DFT results

r²SCAN+rVV10 run on HgSnSbP (Cc) finished: B0 = 54 GPa
r²SCAN+rVV10 run on Hg5TeSe4 (#156) finished: B0 = 50 GPa
r²SCAN+rVV10 run on MnZn4Te4S (#82) finished: B0 = 54 GPa
r²SCAN run on HfZr4TiSi4 (P4/m) finished: B0 = 141 GPa
r²SCAN+D4 run on PSe (#60) finished: B0 = 20 GPa
r²SCAN+U run on TiMn8Y7Te8O48 (#2) finished: B0 = 150 GPa
r²SCAN run on Mg4Al3Os(HPO4)4(PO4)4·8H2O (P1) finished: B0 = 45 GPa
r²SCAN+rVV10 run on V5As3 (#62) finished: B0 = 97 GPa
GGA-PBEsol run on NiCoSi4 (#166) finished: B0 = 184 GPa
r²SCAN run on ZnHg3S4 (#215) finished: B0 = 63 GPa
r²SCAN run on Ti8Si (#12) finished: B0 = 110 GPa
r²SCAN+rVV10 run on CaZn7O8 (P3m1) finished: B0 = 140 GPa
r²SCAN run on Co2MnY2 (#64) finished: B0 = 76 GPa
r²SCAN+rVV10 run on orthorhombic calcium titanium oxide finished: B0 = 195 GPa [experiment: bulk modulus = 170.9 GPa (orthorhombic perovskite, single crystal, single-crystal XRD equation of state)]
r²SCAN run on Sn3Ru2 (#121) finished: B0 = 106 GPa
r²SCAN+rVV10 run on Sc5Cu4Ag (P4/mmm) finished: B0 = 98 GPa
r²SCAN run on AlFeHf (#63) finished: B0 = 130 GPa
r²SCAN+U run on nickel orthoarsenate (#14) finished: B0 = 104 GPa
r²SCAN+rVV10 run on GaHf2 (#140) finished: B0 = 128 GPa
r²SCAN run on Pt6ZrSm (#225) finished: B0 = 209 GPa
r²SCAN run on CaSr3O4 (#221) finished: B0 = 98 GPa
r²SCAN run on Rb12O5F2 (#12) finished: B0 = 21 GPa
r²SCAN run on Ca3Bi2O (Pbam) finished: B0 = 42 GPa
r²SCAN+rVV10 run on Cd3SeS2 (Fdd2) finished: B0 = 60 GPa